First-principles data

The (10-10) surface of wurtzite AlN (space group P63mc) (13.5 Å film) was studied in DFT (PBEsol), where its electron affinity (EA) equals 3.01 eV. When AlN (wurtzite, P63mc) is measured, the electron affinity is 1.9 eV (298 K).

A (110) slab of B3 OZn (6.4 Å thick film) was studied in r2SCAN meta-GGA, where its theoretical band gap equals 1.71 eV. Experimentally, bulk OZn (zinc blende, F-43m) has a band gap of 3.27 eV.

Within DFT (PBEsol), a neutral Ge vacancy defect (VGe) (site 2 of 3) in ordered Ge0.375Si0.625 (space group R3m, #160) (32 atoms per supercell) is found to have an average nearest-neighbor outward relaxation at the defect site of -0.204 Å and a largest host-atom relaxation distance of 0.220 Å.

Within HSE06 hybrid DFT, a film with its surfaces parallel to the (001) planes of AsF6Na (~8 Å thick, indexed on the ordered crystal's axes, outermost F replaced by Br) is found to have a theoretical smallest direct gap of 4.509 eV.

A sheet of WMoS4 was studied in DFT (PBE), where its lattice parameter along the a axis equals 3.187 Å, its length of lattice vector b equals 5.521 Å and its thickness t measured between outermost atomic centres equals 3.134 Å.

Within HSE06@PBE, a (110) slab of zincblende Si0.5Sn0.5 (d_slab = 8.6 Å, hydrogen termination) is found to have an electron affinity (EA) of 3.17 eV.

Within vdW-DF, a (100) slab of t-O2Zr (7.2 Å thick film) is found to have a theoretical smallest direct gap of 3.475 eV. Experiment gives O2Zr (tetragonal, P42/nmc) a smallest direct gap of 5.87 eV (film, nanostructure, 5 nm layers in Al2O3 nanolaminate, Al2O3 absorption subtracted, optical transmission and reflection).

Within WC, a (001) slab of NbPZr (space group Pnma, #62) (16.5 Å thick film) (remark: doubtful: it includes the strain energy of another functional's geometry) is found to have a surface energy σ of 2.34 J/m².

Al4As8GaIn3 (space group Amm2, #38) was studied in DFT-LDA, where its effective mass of electrons equals 0.06 m₀.

Within PET-OMAD-S (machine-learned potential), YTi2Ga4 (space group I4/mmm) is found to have a volume per atom of 17.1 Å3/atom. When YTi2Ga4 (I4/mmm) is measured, the volume is 17.65 Å³/atom (diffraction).

Within revPBE+D3(BJ), Al substituting for Ge in SnGeS4 (space group I41/a) (1 in 10) (remark: doubtful) is found to have a total magnetic moment per cell of 0.001 Bohr magnetons and a largest atomic spin magnetic moment of 0.000 Bohr magnetons.

Within DFT (PBE), the (010) surface of W3Mo (space group Immm) (6.8 Å film) is found to have a mean distance to the closest neighbouring atom of 2.693 Å, a slab thickness d between the centres of the outermost atoms of 4.355 Å and a shortest interatomic contact of 2.691 Å.

Within PET-OMat-S (machine-learned potential), a (11-20) slab of C2CrTi (space group R-3m, #166) (4.4 Å thick film) is found to have a surface energy σ of 2.74 J/m².

Within SevenNet-0 (machine-learned potential), a (001) slab of HfMoSi (space group Pnma, #62) (12.3 Å thick film) is found to have a surface energy σ of 2.27 J/m².

Ti2Se2STe (space group P3m1) was studied in PBE+D3(BJ), where its volume per atom equals 21.4 Å3/atom.

Within DFT (PBEsol), a free-standing 2D crystal of orthorhombic SeSn (space group Pnma, #62) (4L) is found to have an ionization energy of 4.45 eV. As measured, SeSn (orthorhombic (GeS-type, Pnma)) has an ionisation energy of 4.92 eV ((100) face, XPS secondary cut-off).